Relaxed structures from a DFT study of K on Be's site in BeO (P63mc)

They can include metastable forms and reference structures, such as a clean host or a free molecule. Learned potentials proposed many of the starting structures, and made any amorphous part.

A periodic cell (Be51KO52, net moment 1 μB), relaxed in HSE06 with forces of up to 0.11 eV/Å left:
104
Lattice="6.7271 6.991 0 -2.6908 9.3213 0 4.0363 2.3303 8.741" pbc="T T T"
Be 1.468 4 0.027
Be 0.005 6.224 0.001
Be 2.729 10.871 0.002
Be 5.284 11.025 0.024
Be 3.996 13.258 0.002
O 1.342 3.869 1.644
O -0.001 6.204 1.642
O 2.693 6.208 1.644
O -1.346 8.545 1.645
O 1.339 8.54 1.642
O 4.045 8.535 1.64
O -0.007 10.857 1.65
O 2.708 10.87 1.649
O 5.397 10.87 1.639
O 4.029 13.207 1.648
O 4.028 3.861 1.652
O 5.369 6.211 1.653
O 6.727 8.527 2.142
Be 2.692 3.08 2.194
Be 1.344 5.44 2.182
Be 4.035 5.421 2.182
Be -0.004 7.766 2.179
Be 2.689 7.771 2.171
Be 1.349 10.089 2.175
Be 4.045 10.081 2.182
Be 2.689 12.422 2.188
Be 5.381 12.436 2.189
Be 4.035 14.77 2.171
Be 5.362 7.747 2.285
Be -1.331 10.069 2.29
Be 6.727 10.102 2.314
O 2.688 3.097 3.847
O 1.346 5.442 3.813
O 4.028 5.417 3.842
O 0.002 7.752 3.827
O 2.68 7.774 3.815
O 1.357 10.089 3.813
O 4.049 10.091 3.825
O 2.686 12.426 3.838
O 5.379 12.432 3.823
O 4.041 14.761 3.817
O 5.318 7.734 3.913
O 8.13 7.72 3.917
O 6.723 10.164 3.917
Be 2.676 6.228 4.325
Be 6.732 8.538 4.306
Be 2.695 10.858 4.347
Be 4.041 13.212 4.348
Be 1.349 3.904 4.386
Be 4.031 3.868 4.386
Be 5.389 6.2 4.355
Be 1.337 8.543 4.353
Be 4.015 8.543 4.384
Be 0.021 10.852 4.382
Be 5.367 10.892 4.397
Be 6.729 13.201 4.361
Be 5.394 15.509 4.391
O 2.668 6.246 5.96
O 5.417 6.22 5.981
O 1.332 8.547 6.005
O 4.026 8.544 6.024
O 9.425 8.515 5.995
O 6.736 8.551 6.007
O 2.686 10.84 5.972
O 5.36 10.882 6.031
O 8.055 10.903 6
O 4.067 13.213 5.975
O 6.737 13.204 6.01
O 5.383 15.509 6.031
O 4.036 3.906 6.088
Be 4.037 5.522 6.371
Be 8.066 7.749 6.544
Be 2.668 7.799 6.526
Be 5.401 7.79 6.509
Be 9.335 10.044 6.54
Be 1.34 10.103 6.543
Be 6.714 10.101 6.541
Be 2.775 12.373 6.526
Be 8.078 12.434 6.534
Be 4.043 14.737 6.538
Be 4.028 10.093 6.56
Be 5.398 12.43 6.554
Be 6.728 14.752 6.551
O 4.05 6.031 8.024
O 9.057 9.875 8.068
O 3.043 12.212 8.057
O 6.697 5.396 8.201
O 8.019 7.67 8.204
O 5.408 7.815 8.186
O 2.643 7.851 8.193
O 4.059 10.031 8.204
O 6.652 10.098 8.197
O 5.482 12.429 8.204
O 8.13 12.429 8.196
O 6.732 14.75 8.206
O 8.055 17.113 8.197
K 4.033 4.079 8.731
Be 9.339 8.494 8.718
Be 6.751 8.565 8.73
Be 2.743 10.834 8.717
Be 8 10.822 8.715
Be 5.362 10.869 8.73
Be 4.114 13.132 8.721
Be 5.371 15.487 8.74

A periodic cell (Be51KO52, charge +1), relaxed in HSE06 with forces of up to 0.17 eV/Å left:
104
Lattice="6.7271 6.991 0 -2.6908 9.3213 0 4.0363 2.3303 8.741" pbc="T T T"
Be 1.472 3.994 0.02
Be 5.283 11.018 0.01
K 0.006 1.708 0.076
O 1.333 3.861 1.645
O -0.003 6.204 1.642
O 2.692 6.206 1.644
O 1.336 8.543 1.641
O 4.049 8.532 1.642
O -1.347 8.553 1.641
O -0.014 10.854 1.647
O 2.712 10.87 1.646
O 5.404 10.866 1.637
O 4.029 13.209 1.644
O 4.025 3.857 1.651
O 5.368 6.216 1.651
Be 2.7 3.082 2.198
Be 4.026 5.408 2.18
Be 1.347 5.453 2.182
Be 0.003 7.757 2.176
Be 2.673 7.769 2.169
O 6.72 8.526 2.185
Be 1.364 10.089 2.172
Be 4.037 10.086 2.184
Be 2.69 12.422 2.187
Be 5.374 12.45 2.187
Be 4.034 14.762 2.17
Be 5.259 7.689 2.29
Be -1.229 10.014 2.298
Be 6.725 10.224 2.328
O 2.691 3.104 3.845
O 1.345 5.439 3.81
O 4.036 5.426 3.839
O -0.003 7.76 3.823
O 2.687 7.778 3.812
O 1.347 10.094 3.809
O 4.045 10.094 3.821
O 2.686 12.428 3.835
O 5.383 12.425 3.818
O 4.044 14.758 3.813
O 8.095 7.745 3.899
O 5.359 7.757 3.896
O 6.725 10.134 3.909
Be 2.677 6.229 4.328
Be 2.689 10.864 4.35
Be 1.362 3.908 4.393
Be 4.039 3.873 4.389
Be 5.399 6.189 4.357
Be 1.336 8.547 4.354
Be 6.736 8.55 4.43
Be 4.009 8.558 4.384
Be 0.027 10.871 4.385
Be 5.354 10.895 4.403
Be 4.042 13.205 4.351
Be 6.728 13.203 4.362
Be 5.386 15.5 4.394
O 2.671 6.245 5.961
O 5.414 6.228 5.977
O 1.336 8.548 6
O 4.033 8.54 6.014
O 9.418 8.518 5.991
O 6.735 8.552 6.037
O 2.687 10.842 5.97
O 5.363 10.881 6.027
O 8.052 10.901 5.998
O 4.068 13.216 5.973
O 6.739 13.208 6.005
O 5.382 15.516 6.024
O 4.036 3.909 6.093
Be 4.035 5.515 6.376
Be 2.67 7.798 6.522
Be 5.391 7.785 6.528
Be 1.342 10.102 6.536
Be 9.343 10.052 6.542
Be 2.772 12.378 6.522
Be 5.401 12.433 6.549
Be 8.077 12.436 6.531
Be 4.044 14.739 6.536
Be 6.733 14.753 6.548
Be 8.077 7.745 6.56
Be 4.028 10.093 6.556
Be 6.713 10.113 6.558
O 4.05 5.982 8.036
O 9.076 9.887 8.069
O 3.036 12.218 8.053
O 6.698 5.396 8.203
O 8.023 7.673 8.208
O 2.649 7.842 8.19
O 5.399 7.804 8.19
O 4.059 10.031 8.2
O 6.656 10.095 8.201
O 5.479 12.424 8.2
O 8.129 12.425 8.197
O 6.732 14.749 8.204
O 8.056 17.112 8.193
Be 9.34 8.495 8.702
Be 4.038 8.554 8.738
Be 6.751 8.563 8.731
Be 2.746 10.828 8.694
Be 8.002 10.823 8.7
Be 5.363 10.866 8.726
Be 4.121 13.132 8.699
Be 6.763 13.199 8.734
Be 5.375 15.486 8.737
Be 8.032 15.585 8.734

A periodic cell (Be51KO52, charge +3), relaxed in HSE06 with forces of up to 0.25 eV/Å left:
104
Lattice="6.7271 6.991 0 -2.6908 9.3213 0 4.0363 2.3303 8.741" pbc="T T T"
Be 0.03 6.142 0.013
Be 1.252 8.546 0.019
Be 3.737 8.496 0.028
Be 0.106 11.004 0.004
Be 1.488 13.217 0.048
Be 5.364 6.103 0.057
Be -1.359 8.229 0.125
K 6.03 8.939 0.249
Be 4.902 11.14 0.195
O 1.342 3.843 1.614
O 2.689 6.196 1.641
O -1.336 8.543 1.642
O 0.015 10.87 1.635
O 2.697 10.869 1.643
O 4.058 13.209 1.641
O 4.074 3.894 1.673
O 0.012 6.196 1.65
O 5.393 6.231 1.661
O 1.336 8.537 1.66
O 4.012 8.512 1.659
O 5.365 10.867 1.675
Be 2.709 3.096 2.187
Be 1.359 5.432 2.188
Be 4.024 5.427 2.203
Be 0.035 7.739 2.217
Be 2.651 7.737 2.221
O 6.783 8.503 2.181
Be -1.215 10.037 2.249
Be 1.363 10.086 2.196
Be 2.708 12.424 2.203
Be 5.398 12.464 2.233
Be 4.039 14.752 2.212
Be 5.269 7.689 2.338
Be 3.988 10.074 2.253
Be 6.766 10.219 2.344
O 2.673 3.092 3.809
O 1.361 5.436 3.831
O 4.048 5.436 3.831
O 0.015 7.76 3.837
O 1.362 10.092 3.831
O 2.707 12.423 3.826
O 5.393 12.432 3.839
O 4.059 14.764 3.805
O 2.692 7.752 3.855
O 5.353 7.778 3.897
O 8.09 7.751 3.865
O 4.026 10.092 3.86
O 6.72 10.139 3.911
Be 4.026 3.86 4.295
Be 5.417 6.212 4.337
Be 0.027 10.861 4.346
Be 4.054 13.219 4.348
Be 1.352 3.91 4.38
Be 2.703 6.205 4.376
Be 1.355 8.539 4.381
Be 4.007 8.55 4.421
Be 6.726 8.554 4.426
Be 2.69 10.883 4.38
Be 5.352 10.897 4.409
Be 6.742 13.203 4.38
Be 5.402 15.505 4.38
O 3.98 3.83 5.928
O 5.46 6.263 5.912
O 1.379 8.54 6.032
O 6.736 8.555 6.039
O 5.349 10.888 6.032
O 8.04 10.884 6.004
O 4.063 13.242 5.969
O 6.749 13.203 6.029
O 5.431 15.535 6.004
O 6.733 17.82 5.967
O 2.751 6.176 6.071
O 4.033 8.551 6.052
O 2.689 10.915 6.057
Be 4.165 5.381 6.309
Be 2.619 3.042 6.366
Be 2.696 12.498 6.409
Be 8.079 7.748 6.515
Be 5.39 7.764 6.524
Be 1.357 10.1 6.519
Be 6.676 10.103 6.534
Be 5.375 12.44 6.53
Be 8.082 12.422 6.531
Be 4.102 14.789 6.525
Be 6.762 14.756 6.54
Be 2.713 7.746 6.55
Be 4.018 10.107 6.557
O 4.865 5.088 7.789
O 8.959 9.769 8.03
O 2.668 13.052 8.019
O 5.377 7.691 8.192
O 2.685 7.752 8.23
O 8.065 7.776 8.193
O 3.984 10.075 8.223
O 6.564 10.065 8.201
O 5.333 12.419 8.198
O 8.011 12.396 8.232
O 6.805 14.746 8.217
O 4.306 14.832 8.223
O 8.065 17.11 8.217
Be 5.648 6.2 8.718
Be 6.678 8.52 8.738
Be 6.638 13.196 8.737
Be 8.065 15.56 8.739

A periodic cell (Be51KO52, net moment 1 μB), relaxed in HSE06 with forces of up to 0.15 eV/Å left:
104
Lattice="6.7271 6.991 0 -2.6908 9.3213 0 4.0363 2.3303 8.741" pbc="T T T"
K -0.001 1.532 0.161
O 1.33 3.874 1.648
O -0.002 6.211 1.641
O 2.7 6.22 1.648
O 5.373 6.238 1.648
O 1.337 8.549 1.64
O 4.056 8.539 1.642
O -1.346 8.571 1.637
O -0.016 10.861 1.645
O 2.711 10.877 1.647
O 5.403 10.874 1.642
O 4.027 13.223 1.646
O 4.026 3.868 1.65
Be 2.687 3.1 2.182
Be 1.352 5.45 2.166
Be 4.028 5.419 2.181
Be 0.003 7.759 2.17
Be 2.679 7.774 2.169
O 6.73 8.556 2.24
Be 1.363 10.097 2.165
Be 4.05 10.099 2.171
Be 2.688 12.431 2.183
Be 5.375 12.444 2.169
Be 4.034 14.772 2.166
Be 5.26 7.705 2.316
Be -1.227 10.03 2.314
Be 6.726 10.239 2.311
O 2.688 3.104 3.838
O 1.345 5.444 3.805
O 4.036 5.427 3.834
O -0.001 7.765 3.82
O 2.689 7.778 3.814
O 1.35 10.094 3.804
O 4.048 10.094 3.82
O 2.688 12.429 3.831
O 5.382 12.43 3.813
O 4.041 14.768 3.809
O 8.102 7.743 3.911
O 5.346 7.753 3.912
O 6.722 10.138 3.912
Be 2.683 6.225 4.346
Be 2.693 10.864 4.344
Be 4.043 13.213 4.343
Be 1.361 3.914 4.384
Be 4.037 3.878 4.404
Be 5.387 6.186 4.384
Be 1.341 8.546 4.358
Be 6.728 8.547 4.439
Be 4.007 8.556 4.399
Be 0.031 10.873 4.383
Be 5.354 10.899 4.398
Be 6.73 13.205 4.359
Be 5.385 15.501 4.398
O 2.668 6.242 5.963
O 5.416 6.223 5.987
O 1.335 8.548 6.001
O 4.033 8.539 6.024
O 6.735 8.554 6.04
O 2.69 10.835 5.961
O 5.363 10.884 6.023
O 8.048 10.905 5.983
O 4.072 13.219 5.959
O 6.736 13.21 6.001
O 5.384 15.517 6.023
O 6.729 17.833 5.983
O 4.036 3.882 6.072
Be 4.035 5.515 6.523
Be 2.676 7.782 6.55
Be 1.344 10.103 6.533
Be 9.351 10.06 6.526
Be 2.765 12.386 6.508
Be 5.397 12.437 6.55
Be 8.085 12.439 6.534
Be 4.035 14.742 6.543
Be 8.075 7.747 6.563
Be 5.386 7.77 6.565
Be 4.031 10.09 6.557
Be 6.717 10.116 6.564
Be 6.731 14.754 6.551
O 4.036 5.854 8.042
O 9.038 9.882 8.036
O 3.071 12.212 8.024
O 6.705 5.397 8.196
O 8.025 7.672 8.209
O 5.427 7.822 8.207
O 2.634 7.853 8.2
O 4.062 10.025 8.201
O 6.649 10.112 8.205
O 5.488 12.436 8.201
O 8.116 12.429 8.191
O 6.73 14.759 8.202
O 8.055 17.129 8.191
Be 5.386 6.289 8.687
Be 4.044 8.528 8.722
Be 9.326 8.497 8.686
Be 6.735 8.562 8.726
Be 2.762 10.829 8.678
Be 7.998 10.843 8.683
Be 5.36 10.876 8.721
Be 4.122 13.151 8.682
Be 6.783 13.209 8.73
Be 9.423 13.303 8.684
Be 5.356 15.485 8.733
Be 8.045 15.581 8.729

A periodic cell (Be51KO52, charge +2, net moment 3 μB), relaxed in HSE06 with forces of up to 0.13 eV/Å left:
104
Lattice="6.7271 6.991 0 -2.6908 9.3213 0 4.0363 2.3303 8.741" pbc="T T T"
K 0.135 1.634 0.043
Be 1.458 4.007 0.028
Be -0.004 6.217 0
Be -1.332 8.386 0.027
Be 0.176 10.873 0.022
Be 5.273 11.008 0.019
Be 1.342 13.173 0.001
Be 3.985 13.237 0
O 1.329 3.865 1.644
O -0.007 6.215 1.635
O 2.686 6.209 1.645
O 1.331 8.545 1.639
O 4.036 8.537 1.645
O -1.359 8.556 1.642
O -0.024 10.858 1.642
O 2.699 10.871 1.645
O 5.395 10.869 1.637
O 4.024 13.21 1.646
O 4.019 3.86 1.651
O 5.36 6.215 1.655
Be 2.693 3.098 2.211
Be 4.018 5.413 2.185
Be 1.343 5.457 2.185
Be 0.009 7.756 2.192
Be 2.671 7.768 2.176
O 6.705 8.534 2.162
Be 1.365 10.083 2.186
Be 4.033 10.086 2.183
Be 2.683 12.424 2.188
Be 5.372 12.45 2.185
Be 4.014 14.758 2.185
Be 5.25 7.695 2.28
Be -1.244 10.021 2.319
Be 6.716 10.227 2.318
O 1.341 5.439 3.811
O 4.033 5.426 3.845
O -0.005 7.763 3.825
O 2.684 7.776 3.816
O 1.343 10.094 3.812
O 4.044 10.095 3.819
O 2.685 12.429 3.842
O 5.384 12.428 3.815
O 4.041 14.762 3.817
O 2.69 3.104 3.85
O 8.095 7.747 3.902
O 5.359 7.759 3.888
O 6.725 10.13 3.9
Be 2.672 6.229 4.331
Be 2.689 10.854 4.328
Be 4.051 13.21 4.33
Be 1.358 3.908 4.393
Be 4.032 3.878 4.368
Be 5.396 6.195 4.357
Be 1.335 8.544 4.358
Be 4.008 8.556 4.377
Be 6.732 8.55 4.426
Be 0.023 10.871 4.393
Be 5.358 10.893 4.39
Be 6.73 13.205 4.36
Be 5.386 15.503 4.398
O 2.672 6.242 5.967
O 5.412 6.228 5.983
O 4.031 8.544 6.013
O 9.419 8.522 6.003
O 1.334 8.55 6.006
O 6.734 8.553 6.035
O 2.69 10.844 5.963
O 5.367 10.882 6.018
O 8.058 10.899 6.003
O 4.067 13.212 5.969
O 6.738 13.208 6.006
O 5.378 15.515 6.029
O 4.059 3.9 6.113
Be 4.034 5.522 6.379
Be 2.76 12.384 6.37
Be 2.669 7.796 6.518
Be 5.391 7.789 6.522
Be 1.335 10.097 6.529
Be 4.039 10.086 6.521
Be 5.414 12.431 6.524
Be 8.077 12.435 6.531
Be 4.043 14.747 6.527
Be 6.729 14.754 6.545
Be 8.071 7.747 6.558
Be 6.718 10.111 6.554
Be 9.334 10.051 6.556
O 4.037 5.964 8.049
O 3.125 12.146 8.045
O 9.113 9.917 8.098
O 6.684 5.386 8.207
O 8.02 7.684 8.208
O 2.652 7.841 8.191
O 5.386 7.812 8.188
O 4.049 10.075 8.188
O 6.663 10.097 8.201
O 5.464 12.421 8.193
O 8.116 12.428 8.198
O 6.723 14.749 8.204
O 8.055 17.113 8.199
Be 9.328 8.504 8.716
Be 6.746 8.566 8.736
Be 8.011 10.833 8.712
Be 5.387 10.864 8.74
Be 6.775 13.206 8.739

A periodic cell (Be51KO52, charge +3, net moment 2 μB), relaxed in DD-RSH-CAM with forces of up to 0.10 eV/Å left:
104
Lattice="6.7271 6.991 0 -2.6908 9.3213 0 4.0363 2.3303 8.741" pbc="T T T"
Be 0.033 6.133 0.017
Be 5.34 6.088 0.049
Be 1.253 8.538 0.018
Be 3.723 8.524 0.04
Be 1.468 13.221 0.039
Be 4.019 13.229 0.001
Be -1.36 8.205 0.135
K 6.043 8.953 0.25
Be 4.905 11.147 0.198
O 1.339 3.841 1.617
O 2.687 6.196 1.643
O -1.335 8.539 1.646
O 0.011 10.862 1.636
O 2.696 10.867 1.645
O 4.051 13.214 1.644
O 4.067 3.885 1.677
O 0.01 6.195 1.655
O 5.384 6.235 1.658
O 1.335 8.536 1.66
O 4.008 8.515 1.661
O 5.36 10.875 1.677
Be 2.706 3.089 2.19
Be 1.361 5.434 2.186
Be 4.018 5.417 2.2
Be 0.038 7.737 2.221
Be 2.646 7.735 2.22
O 6.776 8.506 2.159
Be 1.363 10.085 2.197
Be 2.702 12.424 2.203
Be 5.392 12.473 2.235
Be 4.034 14.757 2.215
Be 5.246 7.678 2.348
Be -1.207 10.029 2.268
Be 3.987 10.079 2.26
Be 6.764 10.24 2.349
O 2.674 3.092 3.813
O 1.362 5.434 3.83
O 4.048 5.438 3.827
O 0.017 7.756 3.839
O 1.361 10.091 3.833
O 2.709 12.421 3.825
O 5.396 12.431 3.838
O 4.06 14.764 3.806
O 8.096 7.746 3.87
O 2.692 7.753 3.853
O 5.352 7.776 3.894
O 4.026 10.092 3.862
O 6.719 10.137 3.905
Be 4.031 3.861 4.283
Be 5.421 6.214 4.341
Be 4.058 13.219 4.343
Be 1.347 3.909 4.376
Be 2.704 6.206 4.369
Be 1.356 8.538 4.383
Be 4.009 8.548 4.423
Be 6.731 8.547 4.427
Be 0.023 10.853 4.351
Be 2.688 10.881 4.377
Be 5.353 10.896 4.411
Be 6.744 13.203 4.381
Be 5.408 15.51 4.384
O 3.994 3.838 5.91
O 5.465 6.258 5.911
O 1.378 8.542 6.034
O 6.739 8.551 6.035
O 5.352 10.884 6.035
O 8.045 10.885 6.001
O 4.067 13.24 5.962
O 6.75 13.203 6.03
O 5.432 15.534 6.008
O 6.734 17.83 5.974
O 2.751 6.176 6.066
O 4.033 8.548 6.054
O 2.69 10.916 6.056
Be 2.635 3.058 6.328
Be 4.172 5.385 6.309
Be 2.701 12.502 6.402
Be 2.71 7.746 6.549
Be 8.083 7.744 6.529
Be 5.393 7.76 6.521
Be 1.357 10.104 6.522
Be 6.678 10.099 6.531
Be 5.377 12.437 6.53
Be 8.082 12.425 6.527
Be 4.109 14.783 6.522
Be 6.761 14.756 6.544
Be 4.017 10.104 6.559
O 4.868 5.088 7.783
O 8.969 9.798 8.02
O 2.669 13.078 7.998
O 5.384 7.693 8.191
O 2.679 7.755 8.235
O 8.07 7.751 8.205
O 3.985 10.067 8.229
O 6.58 10.068 8.202
O 5.333 12.417 8.203
O 8.014 12.404 8.242
O 6.8 14.747 8.223
O 4.296 14.822 8.227
O 8.06 17.107 8.226
Be 5.649 6.199 8.71
Be 6.693 8.512 8.738
Be 6.634 13.201 8.737
Be 4.14 13.335 8.74

A periodic cell (Be51KO52, net moment 1 μB), relaxed in DD-RSH-CAM with forces of up to 0.15 eV/Å left:
104
Lattice="6.7271 6.991 0 -2.6908 9.3213 0 4.0363 2.3303 8.741" pbc="T T T"
K 0.016 1.546 0.14
O 1.328 3.873 1.649
O 4.022 3.863 1.65
O -0.003 6.212 1.644
O 2.695 6.216 1.648
O 1.34 8.547 1.643
O 4.052 8.537 1.646
O -1.345 8.565 1.643
O -0.011 10.856 1.65
O 2.715 10.875 1.647
O 5.404 10.878 1.646
O 4.023 13.226 1.646
O 5.366 6.232 1.651
Be 2.685 3.097 2.185
Be 4.022 5.413 2.181
Be 1.349 5.45 2.172
Be 0.007 7.758 2.173
Be 2.678 7.77 2.173
O 6.723 8.546 2.211
Be 1.369 10.095 2.17
Be 4.052 10.098 2.176
Be 2.687 12.43 2.183
Be 5.371 12.45 2.171
Be 4.03 14.772 2.174
Be 5.243 7.692 2.316
Be -1.212 10.018 2.317
Be 6.725 10.255 2.317
O 2.688 3.104 3.841
O 1.346 5.443 3.811
O 4.037 5.429 3.833
O -0.002 7.763 3.822
O 2.686 7.78 3.817
O 1.347 10.094 3.81
O 4.046 10.093 3.826
O 2.688 12.429 3.831
O 5.384 12.428 3.816
O 4.042 14.766 3.817
O 8.098 7.744 3.906
O 5.352 7.756 3.907
O 6.722 10.134 3.908
Be 2.685 6.226 4.348
Be 2.691 10.866 4.346
Be 4.044 13.209 4.345
Be 1.358 3.91 4.388
Be 4.038 3.881 4.4
Be 5.387 6.191 4.385
Be 1.339 8.546 4.359
Be 6.73 8.548 4.447
Be 4.01 8.552 4.399
Be 0.025 10.873 4.387
Be 5.357 10.895 4.4
Be 6.73 13.204 4.359
Be 5.387 15.505 4.399
O 2.665 6.242 5.963
O 5.42 6.223 5.986
O 1.336 8.55 6.002
O 4.032 8.541 6.026
O 9.419 8.514 5.987
O 6.734 8.554 6.04
O 2.689 10.835 5.962
O 5.364 10.883 6.026
O 8.048 10.904 5.989
O 4.072 13.217 5.96
O 6.735 13.212 6.001
O 5.383 15.518 6.024
O 4.038 3.884 6.07
Be 4.035 5.524 6.517
Be 2.674 7.783 6.546
Be 1.343 10.103 6.534
Be 9.348 10.06 6.529
Be 2.77 12.382 6.51
Be 5.4 12.438 6.547
Be 8.083 12.441 6.533
Be 4.037 14.74 6.541
Be 8.075 7.745 6.56
Be 5.385 7.77 6.56
Be 4.03 10.09 6.556
Be 6.715 10.115 6.56
Be 6.732 14.756 6.551
O 4.035 5.879 8.028
O 9.037 9.879 8.038
O 3.078 12.206 8.022
O 6.703 5.399 8.196
O 8.025 7.675 8.204
O 5.427 7.827 8.202
O 2.634 7.856 8.198
O 4.066 10.026 8.2
O 6.652 10.11 8.201
O 5.489 12.435 8.2
O 8.117 12.429 8.191
O 6.728 14.759 8.203
O 8.056 17.129 8.193
Be 5.381 6.3 8.68
Be 4.044 8.534 8.722
Be 9.324 8.499 8.683
Be 6.731 8.559 8.724
Be 2.768 10.831 8.676
Be 7.998 10.835 8.681
Be 5.367 10.872 8.722
Be 4.125 13.145 8.677
Be 6.781 13.206 8.726
Be 9.425 13.31 8.678
Be 5.356 15.49 8.73
Be 8.047 15.581 8.726

A periodic cell (Be51KO52, charge -1), relaxed in DD-RSH-CAM with forces of up to 0.13 eV/Å left:
104
Lattice="6.7271 6.991 0 -2.6908 9.3213 0 4.0363 2.3303 8.741" pbc="T T T"
K 0.011 1.548 0.081
O 1.334 3.875 1.648
O -0.001 6.21 1.644
O 2.698 6.218 1.649
O 1.339 8.546 1.643
O 4.047 8.541 1.645
O -1.346 8.561 1.641
O -0.011 10.862 1.649
O 5.397 10.876 1.647
O 4.027 3.869 1.651
O 5.37 6.228 1.651
O 2.708 10.878 1.652
O 4.025 13.22 1.651
Be 2.679 3.095 2.179
Be 1.347 5.436 2.17
Be 4.034 5.429 2.183
Be -0.004 7.767 2.173
Be 2.692 7.774 2.173
O 6.724 8.546 2.239
Be 1.349 10.097 2.17
Be 4.056 10.093 2.171
Be 2.686 12.431 2.185
Be 5.38 12.432 2.173
Be 4.032 14.78 2.166
Be 5.354 7.758 2.314
Be -1.327 10.082 2.315
Be 6.725 10.126 2.315
O 2.685 3.1 3.843
O 4.028 5.417 3.839
O 1.348 5.451 3.811
O 0.004 7.756 3.825
O 2.678 7.777 3.82
O 1.361 10.091 3.811
O 4.051 10.093 3.827
O 2.687 12.429 3.835
O 5.378 12.441 3.819
O 4.039 14.772 3.814
O 5.299 7.727 3.929
O 8.146 7.715 3.927
O 6.72 10.191 3.929
Be 2.682 6.225 4.345
Be 6.726 8.548 4.274
Be 2.699 10.86 4.343
Be 4.043 13.22 4.341
Be 1.346 3.916 4.387
Be 4.029 3.875 4.405
Be 5.375 6.197 4.385
Be 1.34 8.544 4.357
Be 4.011 8.542 4.402
Be 0.026 10.858 4.385
Be 5.368 10.903 4.4
Be 6.731 13.205 4.357
Be 5.395 15.511 4.397
O 2.665 6.247 5.962
O 5.42 6.218 5.991
O 1.333 8.549 6.005
O 4.026 8.541 6.035
O 6.736 8.555 6.004
O 2.69 10.833 5.962
O 5.358 10.888 6.035
O 8.054 10.91 5.993
O 4.074 13.217 5.959
O 6.737 13.209 6.005
O 5.385 15.51 6.029
O 6.735 17.836 5.99
O 4.039 3.883 6.08
Be 4.036 5.535 6.525
Be 5.403 7.778 6.541
Be 8.062 7.753 6.539
Be 1.341 10.104 6.537
Be 6.717 10.101 6.541
Be 9.34 10.054 6.534
Be 2.779 12.377 6.511
Be 8.087 12.44 6.538
Be 4.035 14.74 6.542
Be 2.674 7.784 6.556
Be 4.031 10.088 6.562
Be 5.4 12.436 6.555
Be 6.729 14.755 6.554
O 4.032 5.906 8.03
O 9.016 9.868 8.038
O 3.107 12.189 8.015
O 6.702 5.394 8.194
O 8.022 7.668 8.201
O 5.437 7.831 8.2
O 2.627 7.861 8.205
O 4.066 10.017 8.206
O 6.646 10.112 8.198
O 5.497 12.438 8.206
O 8.118 12.432 8.191
O 6.729 14.76 8.206
O 8.055 17.13 8.191
Be 5.38 6.302 8.695
Be 4.049 8.526 8.725
Be 9.32 8.5 8.699
Be 6.736 8.562 8.724
Be 2.769 10.831 8.695
Be 7.997 10.834 8.696
Be 5.366 10.871 8.724
Be 4.125 13.143 8.698
Be 6.786 13.207 8.737
Be 9.426 13.31 8.7
Be 5.351 15.489 8.732
Be 8.045 15.586 8.737

A periodic cell (Be51KO52, net moment 1 μB), relaxed in DD-RSH-CAM with forces of up to 0.19 eV/Å left:
104
Lattice="6.7271 6.991 0 -2.6908 9.3213 0 4.0363 2.3303 8.741" pbc="T T T"
Be 1.473 4.008 0.028
Be 0.008 6.222 0.002
Be 2.728 10.868 0
Be 5.271 11.026 0.029
O 1.342 3.871 1.641
O -0.001 6.206 1.646
O 2.692 6.209 1.644
O -1.347 8.549 1.645
O 1.339 8.541 1.643
O 4.043 8.536 1.642
O -0.007 10.858 1.649
O 2.708 10.871 1.649
O 5.393 10.872 1.639
O 4.031 13.209 1.647
O 4.03 3.862 1.653
O 5.371 6.214 1.654
O 6.726 8.529 2.15
Be 2.692 3.08 2.19
Be 1.344 5.441 2.181
Be 4.036 5.425 2.179
Be -0.006 7.77 2.178
Be 2.689 7.771 2.171
Be 1.347 10.09 2.174
Be 4.043 10.08 2.182
Be 2.692 12.423 2.187
Be 5.381 12.437 2.189
Be 4.035 14.772 2.168
Be 5.364 7.752 2.289
Be -1.334 10.075 2.294
Be 6.726 10.098 2.316
O 2.687 3.098 3.843
O 1.344 5.446 3.812
O 4.029 5.418 3.844
O 0.002 7.754 3.828
O 2.679 7.775 3.816
O 1.357 10.089 3.813
O 4.048 10.091 3.825
O 2.687 12.426 3.837
O 5.379 12.434 3.823
O 4.041 14.763 3.816
O 5.317 7.734 3.913
O 8.13 7.72 3.917
O 6.723 10.166 3.916
Be 2.673 6.23 4.323
Be 6.731 8.539 4.309
Be 2.695 10.857 4.347
Be 4.042 13.213 4.347
Be 1.345 3.906 4.384
Be 4.031 3.864 4.381
Be 5.392 6.204 4.355
Be 1.337 8.544 4.354
Be 4.016 8.542 4.386
Be 0.019 10.852 4.382
Be 5.369 10.893 4.396
Be 6.727 13.204 4.361
Be 5.393 15.512 4.392
O 2.674 6.244 5.959
O 5.411 6.22 5.98
O 1.332 8.548 6.006
O 4.027 8.54 6.029
O 9.422 8.515 5.993
O 6.738 8.553 6.011
O 2.689 10.839 5.97
O 5.36 10.883 6.03
O 8.054 10.902 5.996
O 4.069 13.214 5.972
O 6.74 13.205 6.011
O 5.381 15.508 6.032
O 4.036 3.905 6.082
Be 4.037 5.51 6.35
Be 8.066 7.747 6.547
Be 2.666 7.8 6.528
Be 5.406 7.792 6.516
Be 9.329 10.04 6.542
Be 1.34 10.105 6.542
Be 6.713 10.103 6.544
Be 2.783 12.369 6.526
Be 8.079 12.432 6.533
Be 4.042 14.737 6.538
Be 4.03 10.092 6.56
Be 5.399 12.431 6.554
Be 6.727 14.752 6.553
O 4.041 6.004 8.027
O 9.06 9.878 8.066
O 3.051 12.211 8.052
O 6.693 5.398 8.204
O 8.023 7.666 8.208
O 2.642 7.844 8.198
O 5.415 7.814 8.194
O 4.058 10.026 8.207
O 6.647 10.101 8.201
O 5.484 12.43 8.205
O 8.13 12.429 8.197
O 6.732 14.749 8.209
O 8.056 17.114 8.197
K 4.034 4.062 8.733
Be 9.336 8.499 8.713
Be 6.748 8.565 8.726
Be 2.75 10.838 8.71
Be 7.998 10.812 8.711
Be 5.361 10.868 8.729
Be 4.117 13.128 8.715
Be 5.372 15.486 8.74
Be 8.037 15.59 8.739
